First-principles data

## La3Au8Sn3 (space group Immm, #71), tin-119 Mössbauer spectra
r2SCAN results
average Mössbauer isomer shift (IS) referenced to CaSnO3 or SnO2: 2.08 mm/s

## Mo6ZnSi (space group Pm-3, #200)
r2SCAN results
elastic tensor component C11: 476 GPa
elastic tensor component C12: 140 GPa
elastic tensor component C44: 114 GPa

## hexagonal CsCdCl3 (space group P63/mmc, #194)
r²SCAN+rVV10 results
volume: 28.9 Å³ per atom
measured: volume = 29.21 Å³/atom (diffraction)

## Ag2Ni3F8 (space group C2/m)
r²SCAN+U results
Ag 4d electron count per atom (filled states): 10
Ag 4d-band center vs. VBM (occupied states): -0.57 eV
Ni 3d electron count per atom (filled states): 8.2
Ni 3d-band center vs. VBM (occupied states): -2.78 eV
F 2p electron count per atom (filled states): 5.7
F 2p-band center vs. VBM (occupied states): -4.22 eV

## MnAl3 (space group Pmmn, #59)
r2SCAN results
Mn 3d partial density of states at the Fermi level per eV per Mn atom: 0.42
Al 3p partial density of states at the Fermi level per eV per Al atom: 0.091

## Cs2Ti2S9 (space group R3, #146)
r²SCAN+rVV10 results
incompressibility: 19 GPa

## LaNbSn (space group P4/nmm), 119Sn Mössbauer spectrum
r2SCAN results
Sn Mössbauer isomer shift with respect to CaSnO3 or SnO2: 1.77 mm/s
quadrupole splitting ΔE_Q of Sn: 0.13 mm/s
principal EFG component V_zz at the Sn site: -1.57 ×10²¹ V/m²
(V_xx − V_yy)/V_zz at the Sn site: 0.00

## MoPt12Cu3 (space group P4/mmm, #123)
r2SCAN results
spontaneous magnetization: 0.015 T
spin polarisation at the Fermi level: 5 %

## Rb3TeO3F3 (space group R3, #146)
r2SCAN results
energy above the convex hull: 0.0 meV per atom
atomisation energy per atom: 3.70 eV atom⁻¹
density: 4.26 g/cm^3
spin-orbit-corrected formation energy per atom: -2.127 eV atom⁻¹

## CrIrSbO6 (space group P42nm, #102)
r²SCAN+U results
magnetic moment: 0.22 μB/atom

## Cs3ScF6 (space group P4/mnc, #128)
HSE06 results
theoretical band gap: 8.41 eV

## YAsS (space group I4/mmm, #139)
r2SCAN results
Im ε_inter at ħω = 3 eV: 6.1
Im ε_inter at ħω = 5 eV: 9.5

## Hf2FeAg (space group P4/mmm, #123)
r2SCAN results
400–700 nm absorption cross section per volume of a sphere in water in the small-particle limit: 17 μm²/μm³
700–1350 nm absorption cross section per volume of a sphere in water in the small-particle limit: 7.0 μm²/μm³

## CaNi12B6 (space group R-3m)
r2SCAN results
incompressibility: 195 GPa

## Li4MnNp3Se8 (space group R-3m, #166)
r2SCAN results
average Bader charge of Li: 0.91 e
average Bader charge of Mn: 1.19 e
average Bader charge of Np: 1.82 e
average Bader charge of Se: -1.29 e

## La2CuTe4 (space group P21, #4)
r²SCAN+rVV10 results
principal EFG component V_zz at the Cu site: 2.59 ×10²¹ V/m²
(V_xx − V_yy)/V_zz at the Cu site: 0.71
magnitude of the Cu quadrupole coupling constant: 13.8 MHz
highest NQR transition frequency for Cu: 7.43 MHz